Computed values

PBE+D3 run on MgSnO3 (space group Pnma) (remark: doubtful) finished: reciprocal of the direction-averaged inverse hole effective mass = 1.134 m0
SevenNet-0 (machine-learned potential) run on Ru5Nb2Ta2Ti (space group P4/mmm, no. 123), at 7.5 GPa finished: atomic volume = 15 Å3/atom
DFT-PBEsol run on BaSr3F8 (space group R-3m), -0.5% biaxial strain in the (0001) plane finished: a = 4.135 Å, lattice parameter c = 40.86 Å, density ρ = 4.547 g/cm^3, mean nearest-neighbour distance = 2.501 Å, distance from strontium to the closest atom in its first coordination shell = 2.480 Å, maximum distance from Sr to its first-shell neighbors = 2.521 Å
DFT-PBE run on Cu2TeSe (space group P-6m2, no. 187), -2% (0001) biaxial strain finished: average DOS within approximately ±0.2 eV of the Fermi level = 0.579 states/eV per atom, E_strained − E_unstrained = 4.460 meV per atom, mean in-plane normal stress in the tension-positive convention = -1.684 GPa
PET-OMAD-S+D3(BJ) (machine-learned potential) run on InGaTe2 (space group P-6m2) (remark: without LO-TO splitting) finished: highest phonon wavenumber at q = 0 (without LO–TO splitting) = 280 1/cm
PBE+D3(BJ) run on SnW3S6Se2 (space group Pm, no. 6), +1% (001) biaxial strain finished: a = 5.926 Å, cell length b = 3.300 Å, lattice parameter c = 12.08 Å, density ρ = 7.172 g/cm^3, mean nearest-neighbour distance = 2.454 Å, distance from sulfur to the closest atom in its first coordination shell = 2.388 Å
DFT-PBEsol run on ScKNa2F6 (space group Fm-3m, no. 225) finished: atomic volume = 17 Å3/atom
DFT-PBEsol run on NaCl-type strontium monoxide finished: ν_H = 0.238, aggregate compressional wave velocity V_P = 5.829 km/s, v_t (polycrystal) = 3.418 km/s, elastic Debye temperature θ_D = 440.9 K; vs expt.: Poisson's ratio = 0.235 (isotropic average of measured elastic constants), longitudinal speed of sound = 5.761 km/s (240 K, Hill average of single-crystal elastic constants), transverse speed of sound = 3.43 km/s (300 K, Hill average of single-crystal elastic constants), Debye temperature = 438.1 K (rock salt, 298 K, from elastic constants, Hill average of single-crystal elastic constants, ultrasonic pulse)
DFT-PBE run on Ni3CoSi8 (space group C2/m, no. 12), +0.75% (010) biaxial strain finished: atomic volume = 13 Å3/atom
DFT-PBEsol run on Mn2CsP2 (space group I4/mmm, no. 139) (remark: doubtful: the run may have ended in a false, metastable or unconverged electronic or spin state; without LO-TO splitting) finished: highest phonon wavenumber at q = 0 (without LO–TO splitting) = 386 1/cm
DFT (LDA) run on NbZrSr2O6 (space group P4/mmm, no. 123) finished: atomic volume = 13 Å3/atom
PBE+D4 run on NaCl-type caesium bromide, -3% (001) biaxial strain finished: E_strained − E_unstrained = 9.929 meV per atom, mean in-plane normal stress in the tension-positive convention = -1.163 GPa